Simulation summary

Within SevenNet-l3i5 (machine-learned potential), the point defect I_Se in hexagonal NbS2Se2W in P-6m2 (1 out of 8) (remark: doubtful: it includes the strain energy of another functional's geometry) is found to have a substitution energy E_sub of 1.21 eV.
Within PBEsol, the (110) cubic LiMgSn surface in F-43m (6.7 Å thick) is found to have an electron work function of 3.47 eV.
the (010) monoclinic HfO4Zr surface in P2_1/m (5.4 Å thick) was studied in HSE06 (remark: doubtful: the cell's symmetry or starting geometry may have kept it from a lower structure), where its calculated lowest direct bandgap equals 4.365 eV.
A sheet of Hf2ZrS6 was studied in HSE06@PBE, where its ionization energy equals 6.89 eV.
The point defect O_C (site 1 of 3) in trigonal CSn in P3m1 (1 out of 12) was studied in PBE, where its substitution energy E_sub equals -1.93 eV.
Within PBEsol, orthorhombic AlGaSb2 in C222 is found to have a ΔEf of 0.03 eV atom⁻¹.
Measurements on bulk FeS (hexagonal troilite, P-62c) find a band gap of 0.04 eV. Within LDA, a free-standing 2D crystal of tetragonal FeS in P4/nmm (layer count 2) (remark: doubtful) is found to have a calculated bandgap of 0.00 eV.
A free-standing 2D crystal of MoSeTe was studied in HSE06@PBE (remark: doubtful), where its calculated maximum bandgap in the neighbourhood of the Fermi energy equals 0.518 eV and its calculated HOMO-LUMO gap equals 0.518 eV.
Within PBE+D3, a neutral Li interstitial in Al2B4PN5 in C222 (24-atom cell, from the pure elements) (remark: doubtful: it includes the strain energy of another functional's geometry) is found to have a ΔEf of 3.02 eV.
Within PBE, the neutral point defect V_Ba in Ruddlesden-Popper Ba2O4Zr in I4/mmm (35-atom supercell) is found to have an average outward breathing displacement of the defect's nearest neighbours of 0.175 Å and a largest displacement of a host atom of 0.278 Å.
Within LDA, orthorhombic PdPt3Si4 in Pmc2_1 (remark: doubtful: it includes the strain energy of another functional's geometry) is found to have a ΔEf of -0.69 eV atom⁻¹.
The point defect Nb_Mo in hexagonal C3Mo2W in P-6m2 (1 out of 8) was studied in r²SCAN, where its substitution energy E_sub equals -0.16 eV.